Relaxed structures from a DFT study of Pd on Zr's site in HfZrO4 (Cmmm)

They can include metastable forms and reference structures, such as a clean host or a free molecule. Learned potentials proposed many of the starting structures, and made any amorphous part.

A periodic cell (Hf12O48PdZr11, charge -4), relaxed in DD-RSH-CAM:
72
Lattice="6.855 -6.8707 0 -6.855 -6.8707 0 0 0 -9.7154" pbc="T T T"
O 1.33 -10.317 -9.702
O 2.125 -6.867 -9.713
Hf -3.419 -3.515 -9.67
O 1.334 -3.445 -9.705
O -3.256 -9.148 -8.245
O -0.052 -12.403 -8.113
Zr -0.023 -10.309 -8.101
O 3.442 -8.955 -8.09
O 0.017 -8.209 -8.104
Zr 3.452 -6.88 -8.095
O 0.024 -5.54 -8.1
O 3.428 -4.8 -8.075
O -3.398 -4.645 -8.085
Zr -0.033 -3.442 -8.1
O -0.127 -1.352 -8.125
Pd -4.209 -7.571 -7.447
O -1.328 -10.262 -6.477
O 1.309 -10.307 -6.478
Hf -3.451 -10.15 -6.524
Hf -6.834 -6.868 -6.483
Hf 0.011 -6.877 -6.474
O 2.141 -6.882 -6.473
O 4.765 -6.865 -6.467
Hf -3.441 -3.51 -6.495
O 1.318 -3.455 -6.497
O -1.312 -3.443 -6.462
O -1.872 -6.795 -6.138
O -4.985 -6.314 -6.083
Zr -0.015 -10.319 -4.86
Zr -3.422 -6.868 -4.932
Zr 3.443 -6.853 -4.859
O 3.437 -4.748 -4.878
Zr 0.009 -3.457 -4.859
O 0.015 -1.344 -4.874
O -0.204 -12.385 -4.799
O -3.395 -8.993 -4.783
O 3.431 -8.96 -4.844
O 0.1 -8.227 -4.83
O 0.141 -5.517 -4.82
O -3.324 -4.708 -4.808
O 1.346 -10.357 -3.262
Hf 3.445 -3.46 -3.256
O -1.311 -10.262 -3.218
Hf -6.812 -6.869 -3.25
O -4.781 -6.872 -3.23
O -2.065 -6.874 -3.229
Hf -0.04 -6.879 -3.246
O 2.114 -6.88 -3.247
O 4.758 -6.919 -3.234
Hf -3.406 -3.426 -3.239
O -1.301 -3.439 -3.232
O 1.345 -3.404 -3.242
O -0.054 -12.402 -1.653
O 3.438 -4.819 -1.676
Zr 0.045 -10.31 -1.63
O -3.431 -9.044 -1.62
O 3.428 -8.985 -1.612
O 0.113 -8.224 -1.64
Zr 3.416 -6.922 -1.629
O 0.106 -5.523 -1.649
O -3.433 -4.747 -1.626
Zr 0.034 -3.437 -1.625
O -0.07 -1.353 -1.639
Zr -3.426 -6.903 -1.526
O -1.936 -6.863 -0.27
O -4.896 -6.889 -0.213
O -1.294 -10.362 -0.044
Hf -6.835 -6.872 -0.018
Hf -0.022 -6.866 -0.008
O 4.74 -6.852 -0.024
O -1.311 -3.464 -0.025
Hf 3.45 -3.529 -0.024

A periodic cell (Hf12O48PdZr11, charge -1, atomic moments summing to 1 μB), relaxed in r2SCAN with forces of up to 0.11 eV/Å left:
72
Lattice="6.855 -6.8707 0 -6.855 -6.8707 0 0 0 -9.7154" pbc="T T T"
Hf -3.425 -10.265 -9.709
Hf -6.825 -6.872 -9.696
O -4.752 -6.872 -9.655
O 4.787 -6.872 -9.713
Hf -3.425 -3.479 -9.709
O -0.019 -12.416 -8.09
Zr -0.002 -10.308 -8.1
O -3.429 -8.966 -8.1
O 3.426 -9.003 -8.1
O 0.016 -8.198 -8.109
Pd -3.429 -6.872 -8.1
Zr 3.426 -6.872 -8.1
O 0.016 -5.545 -8.109
O -3.429 -4.778 -8.1
O 3.426 -4.741 -8.1
Zr -0.002 -3.436 -8.1
O -0.019 -1.328 -8.091
Hf -3.433 -10.265 -6.491
O -1.348 -10.305 -6.484
O 1.337 -10.315 -6.473
O -2.106 -6.872 -6.544
Hf -0.033 -6.872 -6.503
O 2.065 -6.872 -6.487
O 4.752 -6.872 -6.48
Hf -3.433 -3.479 -6.491
O -1.348 -3.439 -6.484
O 1.337 -3.429 -6.473
Hf -0.001 -0.001 -6.473
O -4.849 -6.872 -6.365
Zr -0.015 -10.311 -4.862
O 3.423 -8.988 -4.87
O -0.026 -8.193 -4.875
Zr -3.441 -6.872 -4.899
Zr 3.416 -6.872 -4.866
O -0.026 -5.551 -4.875
O 3.423 -4.756 -4.869
Zr -0.015 -3.433 -4.862
O -0.041 -12.414 -4.844
O -3.407 -8.988 -4.849
O -3.408 -4.756 -4.85
O -0.041 -1.33 -4.844
O 1.344 -10.305 -3.254
O -4.777 -6.872 -3.254
Hf -0.02 -6.872 -3.251
O 1.344 -3.439 -3.254
O -1.347 -10.31 -3.229
Hf 3.426 -10.294 -3.242
Hf -6.839 -6.872 -3.233
O -2.081 -6.872 -3.23
O 2.078 -6.872 -3.245
O 4.773 -6.872 -3.238
Hf 3.426 -3.45 -3.242
O -1.347 -3.434 -3.229
O 0.022 -12.421 -1.609
Zr 0.012 -10.304 -1.621
O -3.45 -8.988 -1.635
O 3.429 -8.988 -1.615
O 0.038 -8.201 -1.64
Zr -3.418 -6.872 -1.584
Zr 3.435 -6.872 -1.618
O 0.038 -5.543 -1.64
O -3.45 -4.756 -1.635
O 3.429 -4.756 -1.615
Zr 0.012 -3.44 -1.621
O 0.023 -1.323 -1.609
O -2.009 -6.872 -0.12
O -1.34 -10.3 -0.011
O 1.345 -10.31 0.001
Hf -0.002 -6.872 -0.011
O 2.1 -6.872 -0.004
O -1.341 -3.445 -0.011
O 1.345 -3.434 0.001

A periodic cell (Hf12O48PdZr11, charge -3, atomic moments summing to 1 μB), relaxed in r2SCAN with forces of up to 0.15 eV/Å left:
72
Lattice="6.855 -6.8707 0 -6.855 -6.8707 0 0 0 -9.7154" pbc="T T T"
Hf -3.42 -10.268 -9.689
O 1.345 -10.321 -9.706
Hf -6.837 -6.872 -9.712
O 4.766 -6.872 -9.714
Hf -3.42 -3.476 -9.689
O 1.345 -3.423 -9.706
O -0.032 -12.412 -8.087
Zr 0.002 -10.307 -8.092
O -3.426 -9.065 -8.092
O 3.429 -8.969 -8.093
O 0.035 -8.204 -8.098
Pd -3.426 -6.872 -8.093
Zr 3.429 -6.872 -8.092
O 0.035 -5.541 -8.098
O 3.429 -4.775 -8.093
O -3.426 -4.679 -8.093
Zr 0.002 -3.437 -8.093
O -0.032 -1.332 -8.087
Hf -3.431 -10.268 -6.496
O -1.341 -10.294 -6.48
O 1.336 -10.324 -6.465
Hf -0.015 -6.872 -6.474
O 2.092 -6.872 -6.471
O 4.735 -6.872 -6.466
Hf 6.826 -6.872 -6.466
Hf -3.431 -3.476 -6.496
O -1.341 -3.45 -6.48
O 1.336 -3.421 -6.465
O -1.977 -6.872 -6.33
O -4.987 -6.872 -6.118
Zr -0.014 -10.311 -4.852
Zr -3.419 -6.872 -4.92
Zr -0.015 -3.433 -4.852
O -0.132 -12.392 -4.821
O -3.406 -9.005 -4.849
O 3.428 -8.982 -4.846
O 0.058 -8.208 -4.844
Zr 3.417 -6.872 -4.844
O 0.058 -5.536 -4.844
O 3.428 -4.762 -4.845
O -3.406 -4.738 -4.849
O -0.132 -1.352 -4.821
O 1.347 -10.353 -3.251
O 1.347 -3.391 -3.251
O -1.344 -10.261 -3.22
Hf 3.429 -10.301 -3.236
Hf -6.823 -6.872 -3.24
O -4.797 -6.872 -3.227
O -2.055 -6.872 -3.243
Hf -0.029 -6.872 -3.23
O 2.09 -6.872 -3.24
O 4.769 -6.872 -3.23
O -1.344 -3.483 -3.22
Hf 3.429 -3.443 -3.236
O -0.056 -12.407 -1.627
Zr 0.018 -10.303 -1.619
O -3.446 -9.006 -1.621
O 3.431 -8.983 -1.625
O 0.135 -8.221 -1.648
Zr -3.433 -6.872 -1.551
Zr 3.441 -6.872 -1.626
O 0.135 -5.523 -1.648
O 3.431 -4.761 -1.625
O -3.446 -4.738 -1.621
Zr 0.018 -3.442 -1.619
O -0.055 -1.338 -1.627
O -1.865 -6.872 -0.352
O -4.876 -6.872 -0.14
O -1.331 -10.291 -0.005
Hf 0.031 -6.872 -0.002
O 2.124 -6.872 -0.004
O -1.332 -3.453 -0.005
